Computed values

Q: What does DFT (r2SCAN) give for PbSn3Te4 (No. 221)?
A: The lattice parameter a is 6.413 Å.

When AlFe2O4 (Fd-3m) is measured, a = 8.31 Å (powder XRD).
Q: What does DFT-PBEsol give for spinel-type AlFe2O4?
A: The lattice parameter a is 8.259 Å, the density is 4.780 g/cm3, the average nearest-neighbour interatomic distance is 1.868 Å and the average bond length from Al to its 4 closest atoms is 1.790 Å.

Q: What does DFT-PBEsol give for AlZnScO4 (No. 160)?
A: The lattice parameter a is 3.214 Å and the cell length c is 25.23 Å.

Q: What does DFT-PBE give for Si2CGe (No. 25)?
A: The lattice parameter a is 3.469 Å, the length of lattice vector b is 3.574 Å and the cell length c is 5.108 Å.

Task: estimate the DFT (LDA) result for Nb substituting for Ta (4-fold site) in α-Ta5Si3 (I4/mcm) (10% Nb).
Answer: lattice parameter a 6.464 Å, cell length c 11.75 Å, average of the 4 shortest interatomic distances from the doping site 2.531 Å and relative change in volume per atom 0.106 %

Q: What does DFT-PBE give for Si3C2Sn (No. 156)?
A: The lattice parameter a is 3.512 Å, the cell length c is 9.012 Å, the density is 3.916 g/cm3, the average nearest-neighbour interatomic distance is 1.995 Å and the minimum distance between any two atoms is 1.572 Å.

Experimentally, HgY (Pm-3m) has a = 3.68 Å (diffraction).
Task: estimate the DFT (r2SCAN) result for HgY (No. 221).
Answer: lattice parameter a 3.706 Å, density 9.442 g/cm3, average nearest-neighbour interatomic distance 3.210 Å and minimum distance between any two atoms 3.210 Å

Task: estimate the DFT-PBEsol result for silver incorporated on the cadmium sublattice (Ag_Cd) (site 4 of 5) in HgCd5Se5Te (No. 156) (sublattice concentration 1/15).
Answer: lattice parameter a 4.329 Å, cell length c 21.39 Å, average of the 4 shortest interatomic distances from the doping site 2.601 Å and relative change in volume per atom -0.736 %

Q: What does DFT-PBE give for a thin film exposing the (111) face of calcium fluoride (CaF2) (slab thickness of about 13 Å)?
A: The lattice parameter a is 3.900 Å, the average nearest-neighbour interatomic distance is 2.381 Å and the vertical height h between the lowest and highest atoms is 11.19 Å.

Q: What does rev-vdW-DF2 give for bismuth incorporated on the tellurium sublattice (Bi_Te) (site 4 of 4) in MoWTe4 (No. 164) (4.17% Bi doping)?
A: The lattice parameter a is 3.534 Å, the cell length c is 28.18 Å, the average of the 3 shortest interatomic distances from the doping site is 2.879 Å and the relative change in volume per atom is -0.037 %.

Q: What does DFT-PBE give for gallium incorporated on the zinc sublattice (Ga_Zn) in B4 zinc oxide (5.56% Ga doping)?
A: The lattice parameter a is 3.291 Å, the cell length c is 5.325 Å, the average of the 4 shortest interatomic distances from the doping site is 1.907 Å and the relative change in volume per atom is 0.590 %.

Task: estimate the DFT-PBEsol result for cobalt incorporated on the nickel sublattice (Co_Ni) in beta1-trinickel silicide (sublattice concentration 1/24).
Answer: lattice parameter a 3.460 Å, average of the 12 shortest interatomic distances from the doping site 2.441 Å and relative change in volume per atom -0.109 %

When YNbO4 (C2/c) is measured, the density is 5.52 g/cm³.
Task: estimate the DFT-PBEsol result for yttrium niobate (YNbO4) (No. 13).
Answer: lattice parameter a 5.090 Å, length of lattice vector b 5.395 Å, cell length c 5.281 Å, density 5.662 g/cm3, average nearest-neighbour interatomic distance 1.967 Å and interaxial angle β in the conventional cell 96.11 degrees

Task: estimate the DFT (r2SCAN) result for a substitutional Zn impurity at the B site in calcite-type BGaO3 (1/8 substitution).
Answer: lattice parameter a 4.636 Å, cell length c 14.21 Å, average of the 3 shortest interatomic distances from the doping site 1.775 Å and relative change in volume per atom 2.859 %

Q: What does DFT (r2SCAN) give for N substituting for O (next to 3 Mg and 1 Zn) in Mg2Zn3O5 (Imm2) (20% N)?
A: The lattice parameter a is 3.187 Å, the length of lattice vector b is 16.05 Å, the cell length c is 4.722 Å, the average of the 4 shortest interatomic distances from the doping site is 2.031 Å and the relative change in volume per atom is 2.005 %.

Task: estimate the DFT-PBE result for TaSiC2 (No. 156).
Answer: lattice parameter a 3.218 Å, cell length c 5.556 Å, density 7.768 g/cm3, average nearest-neighbour interatomic distance 1.968 Å and minimum distance between any two atoms 1.935 Å

Q: What does DFT (LDA) give for FeLiSTe (No. 156)?
A: The lattice parameter a is 3.530 Å, the cell length c is 6.906 Å, the density is 4.957 g/cm3, the average nearest-neighbour interatomic distance is 2.223 Å and the average bond length from Te to its 4 closest atoms is 2.622 Å.

Q: What does DFT-PBEsol give for Ca substituting for Na (site 2 of 2) in NaS (Cmcm) (under +1.5% of biaxial strain in the (11-20) plane, 25% Ca)?
A: The lattice parameter a is 4.284 Å, the length of lattice vector b is 7.834 Å, the cell length c is 10.19 Å, the average of the 6 shortest interatomic distances from the doping site is 2.894 Å and the relative change in volume per atom is -3.030 %.

Task: estimate the DFT-PBE result for InAuMnZr (No. 99).
Answer: lattice parameter a 3.460 Å, cell length c 6.411 Å, density 9.910 g/cm3, average nearest-neighbour interatomic distance 2.886 Å and minimum distance between any two atoms 2.850 Å

Task: estimate the DFT-PBE result for Ba2FeTaO6 (P4/mmm).
Answer: lattice parameter a 4.028 Å and cell length c 8.481 Å

As measured, Pb2CO3Br2 (P4/mbm) has a = 8.36, c = 9.08 Å (phosgenite type).
Q: What does DFT-PBEsol give for Pb2CO3Br2 (No. 127)?
A: The lattice parameter a is 8.277 Å and the cell length c is 9.056 Å.

Task: estimate the DFT-PBE result for face-centered cubic tin.
Answer: lattice parameter a 4.829 Å

Task: estimate the DFT-PBEsol result for Al substituting for Sn in SnGe (P63mc) (1 in 18).
Answer: lattice parameter a 4.282 Å, cell length c 7.093 Å, average of the 4 shortest interatomic distances from the doping site 2.499 Å and relative change in volume per atom -1.202 %

Task: estimate the r²SCAN+D3(BJ) result for P substituting for Se in SnWS3Se (P3m1) (1 in 4).
Answer: lattice parameter a 3.409 Å, cell length c 12.24 Å, average of the 3 shortest interatomic distances from the doping site 2.436 Å and relative change in volume per atom -1.023 %

Q: What does DFT (LDA) give for CrPdO2 (No. 12)?
A: The lattice parameter a is 4.735 Å, the length of lattice vector b is 2.888 Å and the cell length c is 6.226 Å.

Task: estimate the DFT-PBEsol result for a thin film exposing the (001) face of titanium disilicide (TiSi2) (slab thickness of about 7 Å).
Answer: lattice parameter a 3.522 Å, length of lattice vector b 13.37 Å, average nearest-neighbour interatomic distance 2.458 Å and vertical height h between the lowest and highest atoms 5.544 Å

Task: estimate the DFT-PBE result for MoWC (No. 119).
Answer: lattice parameter a 4.306 Å, cell length c 8.059 Å, density 12.97 g/cm3, average nearest-neighbour interatomic distance 2.083 Å and minimum distance between any two atoms 2.064 Å

Task: estimate the DFT-PBE result for germanium incorporated on the silicon sublattice (Ge_Si) in ZnHgSiS4 (No. 82) (sublattice concentration 1/8).
Answer: lattice parameter a 5.769 Å, cell length c 9.872 Å, average of the 4 shortest interatomic distances from the doping site 2.245 Å and relative change in volume per atom 0.372 %

Task: estimate the DFT (r2SCAN) result for sulfur incorporated on the phosphorus sublattice (S_P) (site 3 of 3) in In8N5P3 (No. 156) (11.1% S doping).
Answer: lattice parameter a 3.778 Å, cell length c 24.58 Å, average of the 4 shortest interatomic distances from the doping site 2.564 Å and relative change in volume per atom 0.049 %

In the lab, ZnSe (P63mc) shows a = 3.98, c = 6.53 Å (wurtzite).
Q: What does DFT-PBEsol give for wurtzite zinc selenide?
A: The lattice parameter a is 3.974 Å and the cell length c is 6.530 Å.

Task: estimate the PBE+D3(BJ) result for TiSSe (P3m1).
Answer: lattice parameter a 3.421 Å, cell length c 17.12 Å, density 4.562 g/cm3, average nearest-neighbour interatomic distance 2.451 Å and average spacing between adjacent layers 5.707 Å

Q: What does DFT-PBEsol give for bismuth incorporated on the tin sublattice (Bi_Sn) (site 1 of 2) in Sn2NiCu3Ag2 (No. 38) (12.5% Bi doping)?
A: The lattice parameter a is 4.368 Å, the length of lattice vector b is 5.596 Å, the cell length c is 10.05 Å, the average of the 12 shortest interatomic distances from the doping site is 2.891 Å and the relative change in volume per atom is 1.563 %.